DFT results

Compound	Symmetry	Method	Remark	Net moment [μB/atom]	experiment
1T-vanadium dichloride	-	r²SCAN+D4	in its own antiferromagnetic order	0.0	-
CuSO4	Pnma	BEEF-vdW	in its own antiferromagnetic order	0.0	-
pseudo-hollandite Cr5TlSe8	-	r²SCANh	-	1.1	-
TaCl3 (tantalum(III) chloride)	C2/m	RPBE	-	0.0	-
V5Si3	I4/mcm	rev-vdW-DF2	-	0.0	-
MgZn2-type Fe2Sc	-	B3LYP	-	1.3	net moment 0.773 μB/atom (at 4 K, from magnetisation isotherms, on a powder)
CeOs4P12	Im-3	r²SCAN+D3	in its own antiferromagnetic order	0.0	-
zircon-type ytterbium vanadate	-	optB88-vdW	-	0.2	-
Mn2O3 (dimanganese trioxide)	Pbca	vdW-DF-cx	in its own antiferromagnetic order	0.0	-
B2 RuHf	-	revTPSS	-	0.0	-
L21-AlTiNi2	-	optB86b-vdW	-	0.0	-
ureyite (CrNaSi2O6)	-	AM05	-	0.3	-